Computed values

Q: What does PBEsol give for tetragonal ZrTiPd (P4/nmm, no. 129)?
A: The cell volume per atom is 17.5 Å³/atom.

Q: What does B3LYP give for rhombohedral GaAlN2 (R3m, no. 160) (+2% biaxial strain in the (0001) plane)?
A: The calculated direct gap E_g,dir is 4.254 eV.

Q: What does PET-OMat-S (machine-learned potential) give for tetragonal InAsS4 (I-4, no. 82)?
A: The G_VRH is 6.50 GPa, the Hill Young's modulus E_H is 16.66 GPa, the C11 is 22.94 GPa, the C12 is 1.37 GPa, the C13 is 12.70 GPa and the C33 is 21.11 GPa.

Task: estimate the PET-OMAD-S (machine-learned potential) result for monoclinic In2SSe2 (Cm, no. 8).
Answer: bulk modulus B 23 GPa

Task: estimate the PBEsol result for InAl2P2As (I-4m2).
Answer: directional harmonic mean hole mass ⟨1/m_h*⟩⁻¹ 0.245 m0, G_VRH 38.72 GPa, Hill Young's modulus E_H 99.11 GPa, C11 135.3 GPa and C12 33.11 GPa

Task: estimate the LDA result for tetragonal Ca3Pt4Zn (I4/mmm, no. 139).
Answer: density of states within about 0.2 eV of the Fermi energy 0.326 states/eV per atom

Q: What does DD-r²SCANH give for monoclinic TlGaSSe (C2/m, no. 12) (-3% uniaxial strain along [100])?
A: The calculated band gap is 0.92 eV.

Q: What does r²SCAN give for rhombohedral InGa2B2As5 (R3m, no. 160)?
A: The density ρ is 5.364 g/cm³, the mean nearest-neighbour distance is 2.251 Å, the length of lattice vector a is 3.821 Å, the unit cell dimension c is 47.79 Å and the first-shell ⟨d⟩ at the As site is 2.302 Å.

Q: What does r²SCAN give for orthorhombic CuIrNi2Al4 (Pmm2, no. 25)?
A: The density ρ is 7.987 g/cm³, the mean nearest-neighbour distance is 2.489 Å, the length of lattice vector a is 2.920 Å, the lattice parameter b is 4.141 Å, the unit cell dimension c is 8.272 Å and the mean distance d_avg of the 14 nearest atoms from the Cu site is 2.716 Å.

Task: estimate the LDA result for monoclinic Zr3TiP2Se4 (Pm, no. 6) (remark: doubtful: it includes the strain energy of another functional's geometry).
Answer: formation enthalpy -1.34 eV/atom

Q: What does MACE-MPA-0 (machine-learned potential) give for trigonal Nb4WMo (P-3m1, no. 164)?
A: The C44 is 83.42 GPa, the ν_H is 0.402, the polycrystalline longitudinal elastic wave velocity v_l is 5.243 km s⁻¹, the transverse acoustic velocity v_T in polycrystalline form is 2.126 km s⁻¹ and the θ_D from elastic constants is 276.8 K.

Task: estimate the PBEsol result for triclinic Ga4Se2Te3S (P1, no. 1).
Answer: cell volume per atom 27.3 Å³/atom

Q: What does r²SCAN-L give for rhombohedral Au6TeO6 (R-3, no. 148)?
A: The calculated band gap is 0.00 eV.

Q: What does HSE12s+SOC give for hexagonal Nb4WCN4 (P-6m2, no. 187)?
A: The density of states within about 0.2 eV of the Fermi energy is 0.204 states/eV per atom.

Task: estimate the HSE06 result for LaNiPdAs2 (I-4m2) (+1% biaxial strain in the (110) plane).
Answer: calculated band gap 0.00 eV

Task: estimate the SCAN+rVV10 result for kesterite Ag2ZnSiS4 (+1.6% uniaxial strain along [110]).
Answer: calculated direct gap E_g,dir 2.135 eV
When unstrained Ag2ZnSiS4 (monoclinic, Pc) is measured, the band gap is 3.28 eV (direct).

Q: What does rev-vdW-DF2 give for trigonal YScAlN3 (P3m1, no. 156) (+2.4% uniaxial strain along [1-100])?
A: The E(ε) − E(0) is 5.060 meV/atom and the σ_uniaxial (tensile > 0) is 5.808 GPa.

Task: estimate the PET-OMat-S (machine-learned potential) result for tetragonal Zr2WIn (P4/mmm, no. 123).
Answer: formation enthalpy -0.14 eV/atom

Task: estimate the rev-vdW-DF2 result for rosiaite-type calcium metaantimonate (-1.5% biaxial strain in the (0001) plane).
Answer: directional harmonic mean hole mass ⟨1/m_h*⟩⁻¹ 3.328 m0, E(ε) − E(0) 6.034 meV/atom and direction-averaged in-plane stress σ_ip (positive for tension) -4.631 GPa

Task: estimate the PBEsol result for orthorhombic Mo2Ru3Ag3 (Amm2, no. 38) (remark: without LO-TO splitting).
Answer: maximum zone-center phonon frequency (no LO-TO splitting) 238 cm⁻¹

Q: What does LDA give for γ-gallium selenide (R3m, no. 160)?
A: The cell volume per atom is 23.4 Å³/atom.
Experiment gives GaSe (P63/mmc) a volume of 24.13 Å³/atom (diffraction).

Task: estimate the r²SCAN+D3(BJ) result for tetragonal Li2BeSiSe4 (I-4, no. 82).
Answer: mean electronic dielectric constant ε_∞ 5.002, mean long-wavelength refractive index 2.236 and birefringence Δn (n_e − n_o) 0.056

Q: What does PET-OMat-S (machine-learned potential) give for trigonal Fe2Al3 (P-3m1, no. 164) (remark: not the ground state)?
A: The G_VRH is 45.86 GPa, the Hill Young's modulus E_H is 116.7 GPa, the C11 is 154.6 GPa, the C12 is 81.10 GPa, the C13 is 14.13 GPa and the C33 is 239.1 GPa.

Task: estimate the HISS result for monoclinic CuAgB2S2Se2 (C2, no. 5).
Answer: calculated direct gap E_g,dir 3.246 eV